LiZnP3O9 (P212121): calculated and measured properties

### Volume
| source | value | notes |
|---|---|---|
| lab | 10.94 Å³/atom | 296 K, diffraction |
| r2SCAN | 10.98 Å³/atom | calculated |